DFT results

| Crystal | Space group | System | Method | Remark | Result | experiment |
|---|---|---|---|---|---|---|
| Pb2ZrSnO6 | P4mm | - | revPBE | - | relative energy vs. the Pmm2 polymorph -5.86 meV atom⁻¹ | - |
| SnF2 | P4_12_12, no. 92 | - | PET-OMat-S (machine-learned potential) | - | lowest ω_opt(Γ) (< 0 if imaginary) 29.28 cm-1 | - |
| Cr2BiBr2I | Pmm2 | - | rev-vdW-DF2 | - | average volume per atom 27.3 Å^3/atom | - |
| cubic SnO2 | Pa-3, no. 205 | +1% isotropic strain within the (111) plane | PBE | - | electron effective mass m* 0.10 mₑ | unstrained SnO2 (P42/mnm): electron mass = 0.3 m_e (density-of-states) |
| Sn2GeN4 | P2_1/m, no. 11 | - | PBEsol | - | ΔEf 0.13 eV/atom | - |
| AlBiFe2O6 | R3, no. 146 | lattice parameters set to TiBiFe2O6 values | r²SCAN | - | magnetization M 0.00 μ_B/atom | - |
| Ga2Al2NP3 | Pm, no. 6 | sheared by +1.5% between the [010] and [001] axes | PBE | - | strain energy per atom 0.569 meV atom⁻¹; τ 0.692 GPa | - |
| LiVS2 | C2/m, no. 12 | - | vdW-DF-cx | - | DOS within ~0.4 eV of EF 0.612 states/eV per atom; largest local spin magnetic moment μ_spin 1.502 μB | - |
| MgAgAs-type ScAuSn | - | - | PBEsol | - | ΔEf -0.83 eV/atom | - |
| Ga4B3P7 | Cm, no. 8 | - | PET-OMAD-S (machine-learned potential) | - | average volume per atom 15.9 Å^3/atom | - |
| cubic BaTiO3 | - | -3% isotropic strain within the (001) plane | GW (G₀W₀@PBE) | - | computed band gap 3.10 eV | unstrained BaTiO3 (Pm-3m): band gap = 3.41 eV (thermal gap from high-temperature equilibrium conductivity (above 600 C), conductivity minimum vs PO2) |
| zinc blende ZnS | - | +2% isotropic strain within the (001) plane | PBEsol | - | ε(0) 9.2 | unstrained ZnS (F-43m): static permittivity = 8.9 (300 K, oscillator fit to infrared reflectivity) |
| In4Te2SeS | P3m1, no. 156 | under uniaxial strain of +0.5% in the [11-20] direction | PBE+D3 | - | average volume per atom 32.6 Å^3/atom | - |
| LaInTe3 | P3m1, no. 156 | - | MACE-MPA-0+D3(BJ) (machine-learned potential) | - | lowest ω_opt(Γ) (< 0 if imaginary) 30.68 cm-1 | - |
| Ga4AlPAs4 | R3m | - | r²SCAN | doubtful: it includes the strain energy of another functional's geometry | ΔEf -0.50 eV/atom | - |
| CdC6 | P6/mmm, no. 191 | under 4.5 GPa pressure | PET-OMat-S (machine-learned potential) | - | average volume per atom 14.0 Å^3/atom | - |